Simulation summary

Mg2SnTiO6 (Pmm2) / r2SCAN meta-GGA (remark: doubtful) / hole effective mass (harmonic mean over directions): 1.903 m₀
YTaO4 (P-4m2) / PBE0 / theoretical minimum direct band gap: 5.011 eV [measured: YTaO4 (C2/c): optical gap = 5.0 eV (single crystal, absorption edge from Tauc plots of polarized transmittance)]
AuGaS2 (C2/m) / MACE-MPA-0 (machine-learned potential) / ΔH_f: -0.20 eV/atom
PbO, sheet / DFT (PBEsol) / a-axis length: 3.969 angstrom / average nearest-neighbor distance ⟨d_NN⟩: 2.318 angstrom / vertical height h between the lowest and highest atoms: 2.397 angstrom / shortest O nearest-neighbour distance: 2.318 angstrom / first-shell O bond distance (max.): 2.318 angstrom
ordered InP0.5As0.25Sb0.25 (Pm) / DFT (PBE) (remark: doubtful) / Hill shear modulus: 24.54 GPa / Young's modulus E in the Hill approximation: 63.04 GPa / Poisson's ratio (Voigt–Reuss–Hill average): 0.285 / H_V (empirical estimate): 3.705 GPa / longitudinal wave speed c_L in a polycrystal: 4.027 km s⁻¹ / transverse acoustic velocity v_T in polycrystalline form: 2.210 km s⁻¹
Mg4Zn3O7 (R-3m), R-3m-ordered, unlike-pair fraction 43% / MACE-MPA-0 (machine-learned potential) / θ_D from the mean sound velocity: 626.3 K
ZrTiN2 (P2/m) / DFT (PBE) / theoretical band gap: 0.00 eV
TiVP2S6, 2D slab, biaxial in-plane strain ε = -0.8% / DFT-LDA / average nearest-neighbor distance ⟨d_NN⟩: 2.120 angstrom / vertical height h between the lowest and highest atoms: 3.143 angstrom / shortest V nearest-neighbour distance: 2.403 angstrom / first-shell V bond distance (max.): 2.403 angstrom
B4 MgSe / PET-OMat-S (machine-learned potential) / ΔH_f: -1.26 eV/atom [measured: MgSe (NaCl type (B1), Fm-3m): formation enthalpy = -272 kJ/mol (298 K)]
AlGaAsN (I2_12_12_1) / DFT (PBEsol) / theoretical density: 4.878 g/cm3 / average nearest-neighbor distance ⟨d_NN⟩: 2.072 angstrom / a-axis length: 5.073 angstrom / lattice constant b: 5.097 angstrom / lattice parameter c: 9.777 angstrom / mean Al-site bond distance (CN = 2): 1.927 angstrom
hexagonal diamond Si (P6_3/mmc), under biaxial strain of +3.6% in the (0001) plane / DFT (PBEsol) / cell volume per atom: 21.3 Å³/atom [measured: unstrained Si (Fd-3m): volume = 20.02 Å³/atom (300 K, diffraction)]
B2 CsCl, under biaxial strain of +1.5% in the (001) plane, other dimensions fixed / DFT-LDA / static dielectric constant ε_0: 7.8 [measured: unstrained CsCl (Pm-3m): static permittivity = 7.2 (infrared reflectivity oscillator fit)]
SnCO4 (I-4), -1.2% biaxial strain in the (001) plane / PET-OMAD-S (machine-learned potential) / strain energy per atom: 0.408 meV per atom / average in-plane normal stress (+ tensile, − compressive): -0.432 GPa
anatase-type SnO2 / HSE06 hybrid DFT / theoretical minimum direct band gap: 3.749 eV [measured: SnO2 (P42/mnm): band gap = 3.6 eV (n-type)]
Cu3Cd3P4 (P-43m), in the unit cell of Cu3Zn3P4 / DFT (PBEsol) / average nearest-neighbor distance ⟨d_NN⟩: 2.343 angstrom / mean Cd-site bond distance (CN = 8): 2.654 angstrom
LiAuSb (P4/nmm) / DFT (PBEsol) / cell volume per atom: 22.0 Å³/atom